First-principles data

compound, space group, case, theory, remark, result, expt.
Ba3SrTaNbO9, "P3m1, trigonal", ε_biax = +2% in the (0001) plane, PBEsol, -, calculated smallest direct gap 3.095 eV, -
Be2HgSSe2, Cmc21, -, HSE06, -, mean electron effective mass 0.27 m_e, -
MgAg2Zn, P4/mmm, on the lattice of MgAg2Sn, PBEsol, -, density of states within about 0.2 eV of the Fermi level 0.307 states/eV per atom, -
In3Ga5P7Sb, Pm, -, LAK, doubtful: it includes the strain energy of another functional's geometry, formation energy -0.40 eV/atom, -
C10H8Br2Cl2Sb2Pt, "P-1, triclinic", -, HSE06+D3(BJ), -, calculated band gap 0.71 eV, -
Y4Ag4Se3STe4, "Pm, monoclinic", -, HSE06, -, calculated band gap 2.32 eV, -
TiIr2Ga, I4/mmm, -3% uniaxial strain along [001], r2SCAN, -, volume 14.2 Å³/atom, -
Lu2ZnSi, "P4/mmm, tetragonal", -, r2SCAN, -, lowest optical phonon at the zone centre (negative if imaginary) 65.98 cm⁻¹, -
Sr2IrH5, "I4mm, tetragonal", -, PBEsol, doubtful, mean electronic relative permittivity 7.960; long-wavelength refractive index (mean over directions) 2.821, -
Bi2GeO5, "Cmc2_1, orthorhombic", [010] axis strained uniaxially by -1.2%, PBEsol, -, volume 14.3 Å³/atom, unstrained Bi2GeO5 (Cmc21): volume = 14.46 Å³/atom (diffraction)
CsCl-type strontium monotelluride, -, under 1 GPa pressure, HSE06+BSE, -, median energy of the optical transitions 4.324 eV, -
NdIr2Cd, "Pmma, orthorhombic", -, HSE12s, -, density of states within about 0.2 eV of the Fermi level 0.541 states/eV per atom, -
CH3PbNO, "Pnma, orthorhombic", -, rVV10, -, formation energy 0.02 eV/atom, -
CsKCa2P2, P4mm, -, WC, -, mean electron effective mass 0.28 m_e, -
Ta2WCo9, "R3m, rhombohedral", ε_biax = +1% in the (10-10) plane, EAM (force field), -, "energy relative to the unstrained cell 1.542 meV/atom; mean in-plane stress, positive in tension 1.965 GPa", -
V11Cu, "Immm, orthorhombic", -, PET-OMat-S (machine-learned potential), -, volume 13.3 Å³/atom, -
Fe2Co, "P-3m1, trigonal", ε_biax = +2.4% in the (0001) plane, HSE06, -, net magnetic moment 2.56 μB/atom, -
Rb2NbBr2I4, "C2/m, monoclinic", [100] axis strained uniaxially by +1%, vdW-DF-cx, -, volume 36.9 Å³/atom, -
Mg2MnIBr5, "Cm, monoclinic", "AFM, alternating (010) planes", HSE06, -, largest spin moment on one atom 4.554 μB, -
ScTi4In5, P4/mmm, -, PBEsol, -, volume 19.0 Å³/atom, -
MnIr2, "C2/m, monoclinic", -, PBEsol, not the ground state; doubtful, volume 12.9 Å³/atom, -
Y6ScAlN8, "P2/m, monoclinic", -, r²SCAN-L, -, volume 13.4 Å³/atom, -
PbS, P63mc, -1% biaxial strain in the (0001) plane, r²SCAN+rVV10, -, lattice constant a 3.939 Å; lattice constant c 17.48 Å; density 6.768 g/cm³; mean distance to the nearest neighbour 2.675 Å; shortest distance from Pb to its first shell of neighbours 2.675 Å; longest distance from Pb to its first shell of neighbours 2.675 Å, unstrained PbS (Fm-3m): density = 7.5 g/cm³ (300 K)
disilicon dinitride oxide, "Cmc2_1, orthorhombic", applied [100]–[001] shear of +1.2%, M08-HX, -, calculated smallest direct gap 8.267 eV, -
MgZr2ScRu2, "I4/mmm, tetragonal", -, v2-sregTM, -, density of states within about 0.4 eV of the Fermi level 0.604 states/eV per atom, -
B5Al3PSb7, "Pmm2, orthorhombic", [100] axis strained uniaxially by -0.8%, r2SCAN, -, volume 21.1 Å³/atom, -
Ge2Si2C, Imm2, at 4 GPa, GFN1-xTB (tight binding), -, volume 17.8 Å³/atom, -
Mn2CuGe, "P4/mmm, tetragonal", up-down-up-down spin configuration, PBEsol, -, largest spin moment on one atom 2.565 μB; energy relative to the parallel start 133.9 meV per Mn atom; density of states within about 0.4 eV of the Fermi level 0.930 states/eV per atom, -
TaZnCd2In3, C2/m, on the lattice of VZnCd2In3, r2SCAN, -, density of states within about 0.2 eV of the Fermi level 0.229 states/eV per atom, -
rock-salt LaS, Fm-3m, -, r2SCAN, -, density 5.560 g/cm³; mean distance to the nearest neighbour 2.945 Å; lattice constant a 5.889 Å; mean distance from the La site to its 6 nearest neighbours 2.945 Å, "density = 5.61 g/cm³ (x-ray), a = 5.84 Å (rock-salt)"
La3AsS3, "P2_1/m, monoclinic", "ε = +1.6% along [001], all other strain components zero", PBEsol, -, "energy relative to the unstrained cell 2.184 meV/atom; uniaxial stress, positive in tension 1.538 GPa", -
URhAl, "P-62m, hexagonal", -, N12, -, volume 18.4 Å³/atom, volume = 18.79 Å³/atom (diffraction)